Q: What does r2SCAN+rVV10 give for cesium silver zirconium sulfide (CsAgZrS3) in P21/m?
A: The mass density is 4.62 g/cc, the signed distance to the hull of all other phases (positive above) is -37 meV atom⁻¹ and the cohesive energy of the solid is 4.61 eV per atom.

Q: What does DFT (r2SCAN) give for barium actinium nickel sulfide (BaAc4NiS4) in Cmcm?
A: The V/N is 29.0 Å³ per atom.

Task: estimate the DFT (r2SCAN) result for Ta2Mo2O11 in R-3m.
Answer: mass density 5.13 g/cc, signed distance to the hull of all other phases (positive above) -4 meV atom⁻¹ and cohesive energy of the solid 6.45 eV per atom

Q: What does DFT (r2SCAN) give for the Li-Mg-Ni-Al compound LiMg2Ni3Al2 in P4/mmm?
A: The magnetic moment per atom is 0.00 μB/atom.

Task: estimate the DFT (r2SCAN) result for the Li-Pt-Cu compound Li2Pt3Cu2 in Ibam.
Answer: magnetic moment per atom 0.00 μB/atom

Task: estimate the HSE06+D3 result for gold gallium oxide (AuGaO2) in R-3m.
Answer: enthalpy of formation -1.22 eV per atom

Q: What does r2SCAN+rVV10 give for the (21-30) surface of Pt3AgSn4 in P63/mmc?
A: The surface energy σ is 1.27 J/m2.

Q: What does r2SCAN+U give for bismuth nickel oxide (Bi2Ni6O9) in P-3?
A: The shear modulus is 26 GPa and the Young modulus is 60 GPa.

Task: estimate the r2SCAN+rVV10 result for cesium rubidium indium fluoride (CsRbIn2F6) in Pc.
Answer: enthalpy of formation -2.75 eV per atom

Task: estimate the DFT (r2SCAN) result for zinc beryllium sulfide (Zn3BeS4) in R3m.
Answer: shear modulus 40 GPa and Young modulus 102 GPa

Q: What does LDA against the same structure relaxed again give for magnesium tantalum oxide (MgTa2O6) in P321 (compare: structure)?
A: The total energy in the local density approximation minus that of the lower structure in the attempt's report is 34 meV atom⁻¹.

Q: What does hybrid DFT (HSE06) give for body-centered cubic Ag3PO4?
A: The theoretical band gap is 1.77 eV.

Q: What does DFT (r2SCAN) give for Ag2GeO3 in P212121?
A: The magnetic moment per atom is 0.00 μB/atom.

As measured, NiMnO3 (rhombohedral, R-3) has a band gap of 2.2 eV (nanostructure, UV-visible absorption).
Task: estimate the hybrid DFT (HSE06) result for nickel manganese oxide (NiMnO3) in Ibca.
Answer: theoretical band gap 1.84 eV

Task: estimate the DFT (r2SCAN) result for the Ho-Ir compound Ho6Ir5 in Immm.
Answer: bulk modulus B 124 GPa

Task: estimate the DFT (r2SCAN) result for magnesium palladium antimonide (Mg5Pd4Sb4) in P-43m.
Answer: enthalpy of formation -0.61 eV per atom